r²SCAN gives NbHfLaO₆ (P-31c) an a of 5.393 Å, a lattice constant c of 10.23 Å, a ρ of 6.526 g/cc and an average nearest-neighbour interatomic distance of 2.055 Å.
r²SCAN gives Ni₆Ru₃WMo₂ (C2/m) (under biaxial strain of -2.4% in the (001) plane) an a of 8.918 Å, a lattice parameter b of 5.012 Å, a lattice constant c of 6.477 Å, a ρ of 11.84 g/cc, an average nearest-neighbour interatomic distance of 2.505 Å and a min. Ru–1NN distance of 2.506 Å.
r²SCAN predicts that Mn₃Nb₂Ti (P4/mmm) has an a of 3.029 Å, a lattice constant c of 9.058 Å, a ρ of 7.962 g/cc and an average nearest-neighbour interatomic distance of 2.614 Å.
r²SCAN gives Nb2RuZn (P4/mmm) an a of 2.964 Å, a lattice constant c of 7.264 Å, a ρ of 9.165 g/cc, an average nearest-neighbour interatomic distance of 2.745 Å and a mean interatomic distance between niobium and its 8 nearest neighbouring atoms of 2.774 Å.
r²SCAN predicts that CdAg₂GeS₂Te₂ (Fmm2) has an a of 8.298 Å, a lattice parameter b of 8.723 Å, a lattice constant c of 12.09 Å, a ρ of 5.464 g/cc and an average nearest-neighbour interatomic distance of 2.463 Å.
r²SCAN gives Li₃ClBr₂ (Imm2) an a of 4.050 Å, a lattice parameter b of 12.16 Å, a lattice constant c of 5.703 Å, a ρ of 2.556 g/cc, an average nearest-neighbour interatomic distance of 2.425 Å and a mean interatomic distance between bromine and its 4 nearest neighbouring atoms of 2.526 Å.
r²SCAN predicts that BiPO₄ (Cmcm) has an a of 6.994 Å, a lattice parameter b of 6.399 Å, a lattice constant c of 7.202 Å, a ρ of 6.264 g/cc, an average nearest-neighbour interatomic distance of 1.681 Å and a min. O–1NN distance of 1.532 Å. As measured, BiPO4 (P21/m) has a density of 6.323 g/cm³.
r²SCAN gives MoNb₂O₈ (P1) (under biaxial strain of +2.4% in the (001) plane) an a of 3.947 Å, a lattice parameter b of 4.077 Å, a lattice constant c of 10.12 Å, a ρ of 4.260 g/cc, an average nearest-neighbour interatomic distance of 1.822 Å and a min. O–1NN distance of 1.713 Å.
r²SCAN gives Al₂NbTi₅C₄ (P3m1) an a of 3.081 Å, a lattice constant c of 18.66 Å, a ρ of 4.700 g/cc and an average nearest-neighbour interatomic distance of 2.241 Å.
r²SCAN gives Pd₂PtHf (P4/mmm) an a of 3.969 Å, a lattice constant c of 4.029 Å, a ρ of 15.34 g/cc and an average nearest-neighbour interatomic distance of 2.807 Å.
r2SCAN+D3(BJ) predicts that CdI2-type SnSe₂ (+4.5% uniaxial deformation along [11-20]) has an a of 3.838 Å, a lattice constant c of 6.123 Å, a ρ of 5.729 g/cc, an average nearest-neighbour interatomic distance of 2.683 Å, a min. Sn–1NN distance of 2.683 Å and a largest Sn–ligand distance in the first coordination shell of 2.755 Å. When unstrained SnSe2 (P-3m1) is measured, a = 3.81, c = 6.14 Å (single crystal). When unstrained SnSe2 (trigonal, P-3m1) is measured, the density is 6.01 g/cm³.
r²SCAN gives Cu₂Hf (P6/mmm) an a of 4.224 Å, a lattice constant c of 2.873 Å, a ρ of 11.43 g/cc and an average nearest-neighbour interatomic distance of 2.570 Å.
r²SCAN predicts that Pt2AuMg3 (P4/mmm) (at 3 GPa) has an a of 3.020 Å, a lattice constant c of 10.34 Å, a ρ of 11.62 g/cc, an average nearest-neighbour interatomic distance of 2.723 Å and an average distance from the Mg site to its 12 nearest neighbors of 2.836 Å.
r²SCAN gives Ta3Nb4 (I4/mmm) (+1.5% biaxial strain in the (110) plane) an a of 3.297 Å, a lattice constant c of 23.44 Å, a ρ of 11.93 g/cc, an average nearest-neighbour interatomic distance of 2.833 Å, a min. Nb–1NN distance of 2.826 Å and a largest Nb–ligand distance in the first coordination shell of 2.909 Å.
r²SCAN predicts that Ca₃MgSr₂Ba₆ (Imm2) (+1.5% uniaxial deformation along [100]) has an a of 6.739 Å, a lattice parameter b of 20.17 Å, a lattice constant c of 9.361 Å, a ρ of 2.985 g/cc, an average nearest-neighbour interatomic distance of 3.962 Å and a min. Mg–1NN distance of 3.804 Å.
r²SCAN predicts that Al₄SrS₇ (C2/c) (+1% uniaxial deformation along [010]) has an a of 16.40 Å, a lattice parameter b of 11.00 Å, a lattice constant c of 6.809 Å, a ρ of 2.367 g/cc, an average nearest-neighbour interatomic distance of 2.293 Å and a min. Sr–1NN distance of 2.943 Å.
r²SCAN predicts that NiPtGeSi (Pmm2) (at a pressure of 7.5 GPa) has an a of 3.307 Å, a lattice parameter b of 3.333 Å, a lattice constant c of 4.827 Å, a ρ of 11.06 g/cc, an average nearest-neighbour interatomic distance of 2.331 Å and a min. Pt–1NN distance of 2.346 Å.
r²SCAN predicts that Pd₂NiTi (P4/mmm) has an a of 3.822 Å, a lattice constant c of 3.747 Å, a ρ of 9.691 g/cc, an average nearest-neighbour interatomic distance of 2.676 Å, a min. Ni–1NN distance of 2.676 Å and a largest Ni–ligand distance in the first coordination shell of 2.702 Å.
r²SCAN gives PtNi3O6 (R3) an a of 4.992 Å, a lattice constant c of 13.49 Å, a ρ of 7.997 g/cc and an average nearest-neighbour interatomic distance of 1.929 Å.
r2SCAN+D3(BJ) predicts that SiS₂ (Ibam) (at a pressure of 6 GPa) has an a of 5.084 Å, a lattice parameter b of 8.627 Å, a lattice constant c of 5.369 Å, a ρ of 2.601 g/cc, an average nearest-neighbour interatomic distance of 2.109 Å and an average distance from the S site to its 2 nearest neighbors of 2.109 Å. In experiments on SiS2 (orthorhombic, Ibam) at ambient pressure, the density is 2.02 g/cm³.
r²SCAN gives CuGe₂Sb₂As (Cm) an a of 7.237 Å, a lattice parameter b of 12.45 Å, a lattice constant c of 4.189 Å, a ρ of 5.691 g/cc, an average nearest-neighbour interatomic distance of 2.453 Å and a mean interatomic distance between arsenic and its 4 nearest neighbouring atoms of 2.402 Å.
r²SCAN predicts that CoMgGe (P4/nmm) has an a of 3.856 Å, a lattice constant c of 6.114 Å, a ρ of 5.693 g/cc, an average nearest-neighbour interatomic distance of 2.491 Å, a min. Co–1NN distance of 2.367 Å and a largest Co–ligand distance in the first coordination shell of 2.367 Å. Measurements on it find a = 3.896, c = 6.193 Å (X-ray diffraction).
HSE06+D3 predicts that CdAt₂ (R-3m) (at a pressure of 2 GPa) has an a of 4.276 Å, a lattice constant c of 20.41 Å, a ρ of 8.208 g/cc, an average nearest-neighbour interatomic distance of 3.044 Å, a min. Cd–1NN distance of 3.044 Å and a largest Cd–ligand distance in the first coordination shell of 3.044 Å.
PBEsol gives AuScGe (P6₃mc) (+1% uniaxial deformation along [11-20]) an a of 4.304 Å, a lattice constant c of 6.775 Å, a ρ of 9.539 g/cc, an average nearest-neighbour interatomic distance of 2.659 Å, a min. Ge–1NN distance of 2.576 Å and a largest Ge–ligand distance in the first coordination shell of 3.214 Å. As measured, unstrained AuScGe (P63mc) has a = 4.308 Å (Guinier powder X-ray diffraction).